At the HSE06 hybrid DFT level, InBiO2 [P6_3/mmc, #194] (-3.6% biaxial strain in the (11-20) plane, other dimensions held) shows a computed VBM–CBM gap of 0.00 eV.
According to r2SCAN meta-GGA, LaRuGe2 [R-3m, #166] (on the lattice of LaNiGe2) (remark: without LO-TO splitting) has a highest-frequency Γ mode without LO–TO splitting of 259 1/cm.
According to HSE06 hybrid DFT, Mo2Al [I4/mcm, #140] has a mean atomic volume of 15.1 Å³/atom.
At the GGA-PBEsol level, Mg5Hg3S8 [P3m1] (remark: without LO-TO splitting) shows a highest-frequency Γ mode without LO–TO splitting of 393 1/cm.
At the r2SCAN meta-GGA level, Sr4SeS5 [Cm, #8] shows a mean atomic volume of 26.4 Å³/atom.
According to GGA-PBEsol, LiTaO2 [P6_3/mmc, #194] has a C13 of 47.89 GPa, a C33 of 257.5 GPa, a C44 of 64.92 GPa, a Poisson's ratio (Hill) of 0.227, a polycrystalline longitudinal sound velocity of 5.799 km/s and a shear sound speed (polycrystalline) of 3.446 km/s.
At the HSE06 hybrid DFT level, ScGaAlN3 [Imm2] (-1% biaxial strain in the (001) plane) shows a computed smallest valence-to-conduction band gap at the same k-point of 3.168 eV.
According to PBEsol+DMFT, RhCuTe4 [P2/m, #10] (+0.8% uniaxial strain along [100]) has a maximum dynamically screened moment of a d shell in the paramagnetic state of 0.020 μ_B, a maximum instantaneous local moment of a d shell of 1.145 μ_B and a quasiparticle mass enhancement 1/Z of 1.020.
According to N12, Zn2SnPbSb4 [I-4, #82] has a mean density of states in a window of roughly ±0.4 eV centred on EF of 0.136 states/eV per atom and a mixing energy relative to ZnSnSb2 and ZnPbSb2 in the I-42d structure of 0.808 meV atom⁻¹.
According to GGA-PBEsol, LiNaAg2I4 [I-42m, #121] has a compression modulus of 20 GPa.
At the r2SCAN meta-GGA level, NiAg2In4 [R-3m, #166] shows a min. optical phonon freq. at Γ (imag. as negative) of 61.00 1/cm.
According to GGA-PBEsol, Li3ReO4 [I-42m, #121] (at 10 GPa) has a mean atomic volume of 9.3 Å³/atom.
At the PET-OMat-S (machine-learned potential) level, Cd3HgS4 [R3m] (remark: without LO-TO splitting) shows a highest-frequency Γ mode without LO–TO splitting of 280 1/cm.
According to rMS-RPBEl, Fe2Sb2O7 [C2/m] (remark: not the ground state) has a mean density of states in a window of roughly ±0.4 eV centred on EF of 0.331 states/eV per atom, a spin polarization ratio near the Fermi energy of -84.61 % and a max. atomic spin moment ms of 3.797 μ_B.
According to r2SCAN+D3(BJ), Zr3S2Se4 [R3, #146] (at 1.5 GPa) has a min. optical phonon freq. at Γ (imag. as negative) of 68.69 1/cm.
According to r2SCAN meta-GGA, InAl2B2As5 [R3m] (+1.12% shear strain between [11-20] and [0001]) has a min. optical phonon freq. at Γ (imag. as negative) of 40.28 1/cm.
As measured, unstrained ErH2 (Fm-3m) has an ordered moment of 2.75 μB (powder, for Er, 166Er Mössbauer hyperfine field). According to r2SCAN meta-GGA, β-erbium dihydride [Fm-3m, #225] (-2% biaxial strain in the (110) plane) has a mean density of states in a window of roughly ±0.2 eV centred on EF of 0.661 states/eV per atom, an avg. Fermi velocity vF of 2.053 10⁵ m/s, a spin polarization ratio near the Fermi energy of -68.23 %, a max. atomic spin moment ms of 2.807 μ_B, a ΔE vs. the undeformed cell of -197.9 meV atom⁻¹ and an average of the two in-plane principal stresses (tension taken as positive) of -3.213 GPa.
According to HSE06 hybrid DFT, CsErS2 [R-3m] has a computed VBM–CBM gap of 3.09 eV.
At the BEEF-vdW level, Y2PdZnO6 [R-3, #148] shows a formation energy of -2.19 eV atom⁻¹.
According to r2SCAN meta-GGA, Ti2Mo2C3 [C2/m, #12] (+0.75% biaxial strain in the (001) plane) has a maximum first-shell bond length around molybdenum of 2.160 Å and a strain component in the direction normal to (001) of -0.367 %.
According to GW (G0W0 from HSE06), CaAg2GeS4 [I222, #23] (+0.75% uniaxial strain along [100]) has a computed smallest valence-to-conduction band gap at the same k-point of 2.244 eV.
According to GGA-PBEsol, Sr2Pt3Ge [R-3m, #166] has a C33 of 182.3 GPa, a C44 of 23.54 GPa, a Poisson's ratio (Hill) of 0.340, a polycrystalline longitudinal sound velocity of 3.804 km/s, a shear sound speed (polycrystalline) of 1.873 km/s and a ΘD (elastic) of 232.8 K.
According to r2SCAN meta-GGA, MgHfPd2 [Fm-3m, #225] (+2% biaxial strain in the (111) plane) (remark: without LO-TO splitting) has a highest-frequency Γ mode without LO–TO splitting of 273 1/cm.
At the HSE12 level, Mo3Ru4Al [Cmmm, #65] shows a mean density of states in a window of roughly ±0.2 eV centred on EF of 0.392 states/eV per atom.
According to r2SCAN+D3(BJ)-ATM, β-yttrium disilicate has a static k value of 8.6.
According to GGA-PBEsol, ScHfTi2C4 [P2/m, #10] has an intrinsic resistivity at 300 K of 7.6 uOhm cm.
At the GGA-PBEsol level, K2TlBiI4Br2 [P1, #1] (remark: without LO-TO splitting) shows a highest-frequency Γ mode without LO–TO splitting of 130 1/cm.
At the GGA-PBEsol level, MgInAlO4 [R3m] shows a direction-averaged n(0) of 1.908 and a Δn (ne − no) of -0.090.
At the B3LYP level, Sn2Bi2Te5 [P-3m1, #164] shows a computed VBM–CBM gap of 1.17 eV.
At the GGA-PBEsol level, Cs3TlF4 [R3m, #160] shows a mean high-frequency relative permittivity of 2.720, a direction-averaged n(0) of 1.649 and a Δn (ne − no) of 0.011.
At the revPBE0 level, CdZn3Se2Te2 [Cm] (+1.2% biaxial strain in the (001) plane) shows a computed VBM–CBM gap of 2.16 eV.
According to rMS-RPBEl, Ga2AlBP4 [R3m, #160] has a mean atomic volume of 18.5 Å³/atom.